MgTe in Fm-3m, -0.5% uniaxial strain along [001] | r²SCAN | cell volume per atom 26.2 A^3/atom [expt.: unstrained MgTe (P63mc): volume = 33.00 Å³/atom (diffraction)]
CaPbZn2O2S2 in P3m1 | r2SCAN+rVV10 | cell volume per atom 18.1 A^3/atom
Y$_{2}$Sc$_{2}$BiS$_{3}$ in Cmmm | r²SCAN | cell volume per atom 21.9 A^3/atom
ScPt$_{2}$Zn in P4/mmm | rMS-RPBEl | cell volume per atom 15.9 A^3/atom
Hf$_{2}$CuCo$_{3}$ in P6$_{3}$/mmc | r²SCAN | cell volume per atom 13.9 A^3/atom
CuBiO$_{2}$ in Pma2 | GGA-PBEsol | cell volume per atom 16.3 A^3/atom
LuSeCl in Pmmn | PET-OMat-S+D3(BJ) (machine-learned potential) | cell volume per atom 26.7 A^3/atom
PbSnZnSe$_{3}$ in I4mm, under 1 GPa pressure | HSE | cell volume per atom 25.6 A^3/atom
Mg2Cd2ZnTe5 in Imm2 | r²SCAN | cell volume per atom 33.2 A^3/atom
Sn$_{2}$C$_{7}$Si in Cm | PET-OMAD-S (machine-learned potential) | cell volume per atom 10.2 A^3/atom
InSbSSe$_{2}$ in P3m1 | r2SCAN+D3(BJ) | cell volume per atom 25.3 A^3/atom
CdHgZnS$_{3}$ in P3m1 | Stillinger-Weber (force field) | cell volume per atom 23.1 A^3/atom